Simulation summary

ErPO4 [I41/amd] was studied in BEEF-vdW, where its formation energy equals -3.04 eV/atom. As measured, it has a formation enthalpy of -1985 kJ/mol (powder, 298 K, oxide-melt drop solution calorimetry). Within optB88-vdW, 1T-chromium ditelluride [P-3m1, #164] is found to have a magnetization M of 0.82 μB/atom. Experimentally, it has a saturation moment per atom of 0.7 μB (magnetisation). manganese dibromide [P-3m1, #164] was studied in optB88-vdW, where its spin contribution to the Mn magnetic moment equals 4.38 μB. Experimentally, MnBr2 (P-3m1) has an ordered moment of 5 μB (trigonal, for Mn, 1.35 K). Within optB86b-vdW, titanium(II) bromide [P-3m1, #164] is found to have a formation energy of -1.11 eV/atom. Experiment gives TiBr2 (P-3m1) a formation enthalpy of -402 kJ/mol (298 K). Within OFR2, empressite (AgTe) is found to have a formation energy of -0.04 eV/atom. Fe2Ge3 [P-4c2, #116] was studied in HSEsol, where its length of lattice vector a equals 5.607 Å and its c lattice constant equals 8.994 Å. In the lab, it shows a = 5.599, c = 8.953 Å (single crystal, 298 K, single-crystal X-ray diffraction). rutile ZnF2 [P42/mnm] was studied in r2SCAN0 (remark: of the electrons alone, at long wavelengths), where its refr. index equals 1.50 and its double refraction equals 0.0295. As measured, it has a refractive index of 1.497 (rutile, single crystal). Within r2SCAN+rVV10, CsCdAuS2 [Cmme] is found to have a calculated E_g^dir of 2.74 eV. rock-salt YbS [Fm-3m] was studied in HSE06+D3 (remark: without LO-TO splitting), where its highest-frequency Γ mode without LO–TO splitting equals 209 1/cm. When YbS (Fm-3m) is measured, the zone-centre TO phonon is 199 cm⁻¹ (IR). DGG [Ia-3d, #230] was studied in revPBE+D3, where its length of lattice vector a equals 12.338 Å. As measured, it has a = 12.307 Å (garnet, 298 K). Within SCAN, alpha-cadmium(II) sulfate is found to have a formation energy of -1.55 eV/atom. As measured, it has a formation enthalpy of -935 kJ/mol (298 K). Within vdW-DF2, calcium iridate [Cmcm, #63] is found to have an orientation-averaged shear modulus G of 66.9 GPa, a polycrystalline Young's modulus E of 174 GPa, an orientation-averaged Poisson's ratio of 0.302, an elastic stiffness coefficient c11 of 332 GPa, an elastic stiffness coefficient c12 of 82.1 GPa and an elastic stiffness coefficient c13 of 60.1 GPa. rhombohedral bismuth(III) telluride was studied in r²SCAN, where its orientation-averaged shear modulus G equals 11.5 GPa, its polycrystalline Young's modulus E equals 28.3 GPa, its orientation-averaged Poisson's ratio equals 0.232, its elastic stiffness coefficient c11 equals 60.1 GPa, its elastic stiffness coefficient c12 equals 16.5 GPa and its elastic stiffness coefficient c13 equals 8.2 GPa. As measured, it has a shear modulus of 18 GPa (polycrystal, 300 K, resonant ultrasound), a Young's modulus of 47 GPa (polycrystal, 300 K, resonant ultrasound), a C11 of 68.5 GPa (280 K, ultrasound), a C12 of 21.8 GPa (280 K, ultrasound) and a C13 of 27.04 GPa (single crystal, 300 K). Within HSE06+D3, β-silver(I) iodide [P63mc, #186] is found to have a length of lattice vector a of 4.566 Å and a c lattice constant of 7.489 Å. Experimentally, it has a = 4.58, c = 7.494 Å (wurtzite, 298 K). tetragonal pentamolybdenum trisilicide [I4/mcm, #140] was studied in B3LYP, where its magnetization M equals 0.00 μB/atom. KI [Fm-3m] was studied in HSE, where its length of lattice vector a equals 7.151 Å. When it is measured, a = 7.05 Å (298 K).